{"formula": "TiV2Ge2", "sg": "P4/mbm", "xc": "PET-MAD-S 1.6 (machine-learned potential)", "atomic volume [Å³ per atom]": 14.6}
{"formula": "BaMoS4", "sg": "No. 88", "xc": "optPBE-vdW", "atomic volume [Å³ per atom]": 28.9}
{"formula": "Mg2HgZnS4", "sg": "No. 160", "case": "ordered, space group R3m, 20% unlike pairs", "xc": "DFT-PBEsol", "atomic volume [Å³ per atom]": 22.4}
{"formula": "Ti3Cu4", "sg": "No. 139", "case": "under uniaxial strain of -2.4% in the [001] direction", "xc": "DFT-PBEsol", "atomic volume [Å³ per atom]": 13.4, "expt.": "unstrained Ti3Cu4 (I4/mmm): volume 13.86 Å³/atom (diffraction)"}
{"formula": "CoPdS2", "sg": "P-6m2", "xc": "OFR2", "atomic volume [Å³ per atom]": 15.1}
{"formula": "MgYCu2", "sg": "P63/mmc", "case": "at 5 GPa", "xc": "DFT-PBEsol", "atomic volume [Å³ per atom]": 17.1}
{"formula": "Ti2Pt3", "sg": "No. 63", "xc": "EAM (force field)", "atomic volume [Å³ per atom]": 15.9}
{"formula": "EuCa2Ga4", "sg": "No. 71", "xc": "DFT-PBEsol", "atomic volume [Å³ per atom]": 23.4}
{"formula": "SrPbO2", "sg": "No. 164", "xc": "DFT-PBEsol", "atomic volume [Å³ per atom]": 16.9}
{"formula": "MnCo3", "sg": "No. 123", "xc": "MEAM (force field)", "atomic volume [Å³ per atom]": 11.2}
{"formula": "NbTiMoS6", "sg": "No. 156", "xc": "GFN1-xTB (tight binding)", "remark": "doubtful: it relaxed to a cell whose proportions differ from the given one's by over 8%", "atomic volume [Å³ per atom]": 16.7}
{"formula": "A15 Ti3Ir", "sg": "Pm-3n", "case": "+1% uniaxial strain along [001]", "xc": "MACE-MPA-0 (machine-learned potential)", "atomic volume [Å³ per atom]": 15.4, "expt.": "unstrained Ti3Ir (Pm-3n): volume 15.64 Å³/atom (diffraction)"}
{"formula": "Sr3Li2Zn2Sb4", "sg": "No. 164", "xc": "MACE-MPA-0 (machine-learned potential)", "atomic volume [Å³ per atom]": 28.0}
{"formula": "GaAl3P3Sb", "sg": "No. 160", "xc": "TPSS", "atomic volume [Å³ per atom]": 22.7}
{"formula": "weberite-type Ag2Te2O7", "case": "under biaxial strain of +1.5% in the (001) plane", "xc": "DFT-PBEsol", "atomic volume [Å³ per atom]": 13.1}
{"formula": "HfOI2", "sg": "No. 160", "case": "P = 1 GPa", "xc": "r2SCAN+D3(BJ)", "atomic volume [Å³ per atom]": 23.2}